Simulation summary

BLYP predicts that CaIrO3 in Cmcm has a volume of 12.0 Å³ per atom. In the lab, it shows a volume of 11.31 Å³/atom (205 K, diffraction).

rev-vdW-DF2 gives RbSb in P212121 a lattice constant a of 7.228 Å, a lattice constant b of 7.302 Å and a lattice constant c of 12.806 Å. In the lab, RbSb (P212121) shows a = 7.315, b = 7.197, c = 12.815 Å (on the paper's own axes).

revTPSS gives chalcopyrite AgFeSe₂ a volume of 23.5 Å³ per atom.

HSE06 hybrid DFT predicts that CaMgSiO₄ olivine has an isotropic shear modulus of 58.8 GPa, an isotropic Young's modulus of 149 GPa, an isotropic Poisson's ratio of 0.269, an elastic constant C11 of 156 GPa, an elastic constant C12 of 76.4 GPa and an elastic constant C13 of 59.0 GPa. Experimentally, CaMgSiO4 (Pnma) has a shear modulus of 55.2 GPa (monticellite (olivine), single crystal, 298 K, isotropic average).

MS2, Reuss's bound, as under hydrostatic pressure predicts that orthorhombic BaMnF₄ in Cmc2₁, No. 36 has a bulk modulus of 53 GPa.

r2SCAN meta-GGA predicts that α-Na₂MoO₄ (remark: of the electrons alone, at long wavelengths) has a refractive index of 1.67. Experimentally, Na2MoO4 (Fd-3m) has a refractive index of 1.714.

DFT (PBE) predicts that hexagonal Laves phase YOs₂ has a formation energy of -0.30 eV per atom. Measurements on it find a formation enthalpy of -74.4 kJ/mol (powder, direct synthesis calorimetry at 1473 K).

r2SCAN meta-GGA predicts that C14 ScMn₂ has a net magnetic moment of 0.02 μB per atom.

revTPSS predicts that akimotoite (MgSiO₃) in R3̄, No. 148 has a bulk modulus of 201 GPa. Experimentally, MgSiO3 (R-3) has a bulk modulus of 219 GPa (single crystal, high-pressure single-crystal X-ray diffraction).

DFT (PBEsol) gives Magnéli phase W₁₀O₂₉ a spin moment of W of 0.00 μB.

r2SCAN+D3 predicts that cubic Ni₂SiO₄ in Fd3̄m, No. 227 (remark: in its own antiferromagnetic order) has a net magnetic moment of 0.00 μB per atom.

PBE+D3 gives half-Heusler TiCoSb a volume of 16.4 Å³ per atom.

DFT (PBEsol) gives orthorhombic Pb₂(VO)₃(SeO₃)₅ in Pnma, No. 62 a spin moment of V of 0.63 μB.

r2SCANh predicts that wolframite InTaO4 in P2/c has a formation energy of -2.65 eV per atom.

MS2 gives T′-phase Nd₂CuO₄ (remark: in its own antiferromagnetic order; 4f moments left out) a net magnetic moment of 0.00 μB per atom.

DFT (PBEsol) predicts that AuBe5-type ZrNi₅ has a spin moment of Zr of 0.01 μB and a spin moment of Ni of 0.18 μB.

r2SCAN0 gives tetragonal BiCuOSe in P4/nmm, No. 129 a calculated band gap of 2.00 eV. Measurements on it find a band gap of 0.8 eV (ZrSiCuAs type, indirect).

HSE06, corrected for spin-orbit coupling gives Ga2Sn2S5 in Pna21 a calculated least direct gap of 2.42 eV.

r2SCAN meta-GGA predicts that wurtzite BeO in P63mc has an isotropic shear modulus of 165 GPa, an isotropic Young's modulus of 396 GPa, an isotropic Poisson's ratio of 0.200, an elastic constant C11 of 455 GPa, an elastic constant C12 of 120 GPa and an elastic constant C13 of 85.2 GPa. As measured, BeO (P63mc) has a shear modulus of 165 GPa (293 K, polycrystal average from single-crystal data), a Young's modulus of 345 GPa, a Poisson's ratio of 0.26 (ceramic), a C11 of 461 GPa (bromellite), a C12 of 126.5 GPa (single crystal, 300 K) and a C13 of 82 GPa (from X-ray data).

SCAN predicts that CeB4 in P4/mbm has a volume of 10.4 Å³ per atom. Experiment gives it a volume of 10.62 Å³/atom (diffraction).

rVV10 gives orthorhombic RbCu₂VS₄ in Ama2, No. 40 a formation energy of -0.86 eV per atom.

BLYP gives filled skutterudite CeFe4P12 in Im-3 an elastic constant C33 of 290 GPa, an elastic constant C44 of 113 GPa and an elastic constant C66 of 113 GPa.

HISS predicts that monoclinic BaSnS₂ in P2₁/c, No. 14 (based on the r²SCAN-rVV10 crystal structure) has a calculated band gap of 2.58 eV. When it is measured, the band gap is 2.4 eV (monoclinic).

DFT (PBE) predicts that orthorhombic LaAl in Cmcm, No. 63 has a formation energy of -0.41 eV per atom.